Task: estimate the DFT (r2SCAN) result for NbWS₂Se₂ (P6̄m2, No. 187) (at 2 GPa).
Answer: D(E) averaged from about 0.2 eV below to about 0.2 eV above EF 0.436 states/eV per atom

Task: estimate the AM05 result for Sr₂GaNbO₆ (P4/mmm, No. 123).
Answer: theoretical min. direct gap 1.428 eV
Measurements on Sr2GaNbO6 (I4/m) find a band gap of 3.8 eV (powder, diffuse reflectance).

Q: What does DFT-PBE give for GeSi2O6 (C222) (+0.5% uniaxial strain along [010]) (remark: doubtful)?
A: The hole effective mass (harmonic mean over directions) is 2.834 m0.

Q: What does rev-vdW-DF2 give for GeBi3SbSe7 (P3m1)?
A: The V/N is 27.4 Å³ per atom.

Q: What does RPBE give for NbMoSi₄ (Cmmm, No. 65)?
A: The D(E) averaged from about 0.2 eV below to about 0.2 eV above EF is 0.291 states/eV per atom.

Task: estimate the DFT-PBEsol result for VSi (Amm2, No. 38) (remark: doubtful: it includes the strain energy of another functional's geometry).
Answer: relative energy vs. the Cmmm polymorph -30.89 meV/atom

Task: estimate the WC result for Pd2Ni2GeSi3 (Pm) (+1.5% biaxial strain in the (001) plane).
Answer: V/N 13.9 Å³ per atom

Task: estimate the DFT (LDA) result for cubic ZrO₂ (at 12 GPa).
Answer: theoretical min. direct gap 3.853 eV
Experimentally, ZrO2 (monoclinic, P21/c) at ambient pressure has a smallest direct gap of 5.3 eV (electron energy loss spectroscopy).

Q: What does DFT-PBEsol give for Mn₂Ni₄InGa (R3̄m, No. 166) (-3.6% uniaxial strain along [1-100], other dimensions held) (remark: doubtful)?
A: The strain energy per atom is 15.82 meV/atom.

Q: What does hybrid DFT (HSE06) give for a two-dimensional (2D) nanosheet of CdBi₂SnS₆ (remark: doubtful)?
A: The IP is 6.85 eV.

Q: What does DFT (LDA) give for Pb₂HfTiO₆ (Fm3̄m, No. 225) (-2.25% biaxial strain in the (001) plane, other dimensions held)?
A: The theoretical band gap Eg is 2.28 eV.

Q: What does PW91 give for fluorite-type GeO₂ (at 6 GPa)?
A: The theoretical band gap Eg is 0.00 eV.
Experiment gives GeO2 (rutile, P42/mnm) at ambient pressure a band gap of 4.68 eV (10 K, optical absorption).

Q: What does DFT-PBE give for Rh3Ge (Pm-3m)?
A: The E_f is -0.20 eV/atom.

Task: estimate the BLYP result for RuFe₃C₄ (R3, No. 146).
Answer: theoretical min. direct gap 0.489 eV

Task: estimate the WC result for akimotoite (MgSiO₃) (R3̄, No. 148) (remark: doubtful: it includes the strain energy of another functional's geometry).
Answer: E_f -2.84 eV/atom
In experiments on it, the formation enthalpy is -1509 kJ/mol (akimotoite, 298 K).

Q: What does DFT (r2SCAN) give for tetragonal PtO (remark: without LO-TO splitting)?
A: The highest optical phonon frequency at Γ is 641 cm⁻¹.
As measured, it has a highest zone-centre phonon of 657 cm⁻¹ (B1g, highest of Raman-active modes only, Raman scattering).